Computed values

tetragonal CuCl [I4<sub>1</sub>/amd] / r²SCAN / volume: 21.4 Å³ per atom [observed: CuCl (P63mc): volume 21.25 Å³/atom (diffraction)]
hexagonal Mg<sub>3</sub>La<sub>2</sub>Li [P6<sub>3</sub>/mmc] / r²SCAN / volume: 28.0 Å³ per atom
trigonal ZrHfN<sub>2</sub>Se [P-3m1], temperature: 300 / Boltzmann equation in r2SCAN / mean lattice thermal conductivity at 300 K by the Boltzmann equation in r2SCAN: 12.87 W/(m K) / lattice thermal conductivity in r2SCAN at 300 K in the worst direction: 4.21 W/(m K) / ratio of the lattice thermal conductivity in r2SCAN at 300 K in the best direction to that in the worst: 4.1 / mean width of the phonons, as a share of their frequency, in r2SCAN at 300 K: 0.7 % / share of the lattice thermal conductivity that is tunnelling between modes at 300 K by the Boltzmann equation in r2SCAN: 2 %
Cs2SnAs2 [Ibam] / r²SCAN / net magnetic moment: 0.00 μB per atom
Sn2O(SO4) [C2/m] / r²SCAN / formation energy: -1.41 eV per atom
tetragonal In<sub>4</sub>Au<sub>3</sub>La [P4/mmm], hydrogen at an interstitial site / r²SCAN / binding energy of one added H atom: -0.21 eV / volume that one added H atom takes up: 4.0 Å³ / change of the cell's net moment with one H atom added: 0.00 μB
hexagonal CuRa<sub>2</sub>SbF<sub>2</sub> [P6<sub>3</sub>/mmc] / PBEsol / formation energy: -2.15 eV per atom
NaCl-type GaTe / r2SCAN+rVV10 / formation energy: -0.23 eV per atom [observed: GaTe (C2/m): formation enthalpy -78 kJ/mol (298 K, calorimetry)]
Th3NiGa2Al3 [P-62m] / r²SCAN / resistivity at 300 K: 66.8 μΩ cm
cubic InY<sub>3</sub>O [Pm-3m] / PBEsol / product of λ and the phonons' mean square energy: 207 meV² / logarithmic mean energy of the phonons that couple: 19.0 meV
trigonal Sn<sub>2</sub>Bi<sub>2</sub>S<sub>5</sub> [P-3m1] / HSE06 / calculated least direct gap: 0.81 eV
Sc3P2 [Pnma] / r²SCAN / formation energy: -1.43 eV per atom
Zn2H4C(CO3)2 [Cm] / r²SCAN / formation energy: -1.05 eV per atom
orthorhombic Bi<sub>2</sub>La<sub>4</sub>S<sub>9</sub> [Pnma] / HSE06 / calculated least direct gap: 1.70 eV
trigonal AcCaLiN<sub>2</sub> [P3m1] / r2SCAN+rVV10 / density: 5.99 g/cm³ / energy above competing phases: 38 meV/atom / cohesive energy: 4.44 eV/atom
orthorhombic SnTlSeCl [Pmmn] / r²SCAN / mean electron effective mass: 0.21 electron masses
Cu2ZnGa [Pnma] / a learned potential, quasi-harmonic to first order, on a structure that the potential relaxed and DFT didn't / mean linear thermal expansion at 300 K by a learned potential: 19.4 10⁻⁶/K / mean Grüneisen parameter at 300 K by a learned potential: 2.18 / thermal pressure coefficient at 300 K by a learned potential: 6.63 MPa/K / thermal expansion along a at 300 K by a learned potential: 21.2 10⁻⁶/K / thermal expansion along b at 300 K by a learned potential: 15.2 10⁻⁶/K / thermal expansion along c at 300 K by a learned potential: 21.7 10⁻⁶/K
tetragonal WNb<sub>5</sub> [P4/mmm] / r²SCAN / formation energy: -0.01 eV per atom
tetragonal AlLaO<sub>3</sub> [I4/mcm] / GW (G0W0@r2SCAN) / calculated band gap: 5.47 eV [observed: AlLaO3 (amorphous): band gap 5.6 eV]
rhombohedral TiMgN<sub>2</sub> [R-3m] / r²SCAN / net magnetic moment: 0.00 μB per atom
orthorhombic SnGd<sub>2</sub>S<sub>5</sub> [Pbam] / r2SCAN+rVV10, calibrated / isomer shift of ¹¹⁹Sn: 1.21 mm/s
rhombohedral Ta<sub>3</sub>Al<sub>2</sub>Li<sub>3</sub>O<sub>12</sub> [R3] / at 0 K, r2SCAN / largest clamped Pockels coefficient r: 15.85 pm/V / clamped n³r in the best direction: 147.1 pm/V / largest clamped n³r over the permittivity along the field: 4.33 pm/V
orthorhombic VSbO<sub>5</sub> [Cmcm] / r²SCAN / formation energy: -1.96 eV per atom
monoclinic MgPbGe<sub>2</sub>O<sub>6</sub> [C2/c] / HSE06 / calculated band gap: 4.54 eV
monoclinic CaCl<sub>2</sub>O<sub>4</sub> [C2/m] / r2SCAN+rVV10 / volume: 14.0 Å³ per atom [observed: CaCl2O4 (Ccce): volume 14.84 Å³/atom (293 K, diffraction)]
triclinic Ba<sub>2</sub>B<sub>3</sub>S<sub>6</sub>Br [P-1] / HSE06 / calculated band gap: 3.73 eV
orthorhombic ZrCl<sub>2</sub>F [Cmcm] / r2SCAN+rVV10 / net magnetic moment: 0.00 μB per atom
CuPt-ordered GaInP<sub>2</sub> / r2SCAN+rVV10, averaged at 300 K / mean hole mass: 0.40 mₑ
tetragonal Ru<sub>2</sub>CaGe<sub>2</sub> [I4/mmm] / r²SCAN / mean ε2 of the transitions between bands from 800 to 2500 nm: 27.8 / mean absorption of a small sphere in water from 700 to 1350 nm: 7.0 μm² per μm³ / mean absorption of a small sphere in water from 400 to 700 nm: 16.1 μm² per μm³
monoclinic Cr<sub>2</sub>PbSe<sub>4</sub> [P2/m] / r2SCAN+rVV10 / density: 6.26 g/cm³ / cohesive energy: 3.79 eV/atom / states at Fermi level: 0.014 per eV per atom
orthorhombic SnCd<sub>3</sub>Se<sub>5</sub> [C222] / r2SCAN+rVV10 / hole mass in the heaviest direction: 1.09 mₑ / holes' distance to the next band at their edge: 0.02 eV / electrons' least distance to the next band, among the states near their edge: 0.90 eV / holes' least distance to the next band, among the states near their edge: 0.00 eV / distance from the electrons' edge to the other spin's: 0.00 eV / distance from the holes' edge to the other spin's: 0.00 eV
rhombohedral PbTl<sub>2</sub>Se<sub>2</sub> [R-3m] / r2SCAN+rVV10 / density: 8.44 g/cm³ / energy above competing phases: 3 meV/atom / cohesive energy: 3.16 eV/atom